DFT (LDA) predicts that cubic Cs2NaInH6 (space group Fm-3m) has a static relative permittivity of 10.1.
DFT-r2SCAN predicts that chalcostibite copper antimony disulfide has a softest optical mode frequency at q = 0 (negative if unstable) of 35.14 cm⁻¹, a lattice thermal conductivity at 300 K, averaged over x, y and z of 3.155 W m-1 K-1 and a mean phonon thermal conductivity κ_ph at 300 K, excluding phonon-isotope scattering of 3.165 W m-1 K-1. Measurements on CuSbS2 (Pnma) find a thermal conductivity of 1.5 W/(m K) (300 K).
rev-vdW-DF2 gives PtTeS (space group P3m1) a DOS near E_F (about ±0.4 eV) of 0.307 states/eV per atom and a Γ-point frequency of the computational cell's topmost phonon branch of 273.4 cm⁻¹.
TASK predicts that trigonal Sr2SF2 (space group P-3m1) has an electron effective mass of 0.73 m_e.
TPSS gives Hf2TiSb (space group P4/mmm) a magnetization M of 0.14 μ_B/atom.
DFT-HSE06 predicts that orthorhombic lithium hydrosulfide (space group Ama2) has a Γ-point frequency of the computational cell's topmost phonon branch of 2702 cm⁻¹.
MACE-MPA-0 (machine-learned potential) predicts that triclinic CaZrSiGeO7 (space group P1) has a Θ_D (elastic) of 530.7 K.
SCAN+rVV10 gives W2Al (space group I4/mcm) a DOS near E_F (about ±0.4 eV) of 0.623 states/eV per atom.